Simulation summary

pyrite-type stannic oxide (#205) by PBEsol -> volume per atom 11 Å^3/atom [experiment: SnO2 (P42/mnm): volume 11.92 Å³/atom (diffraction)]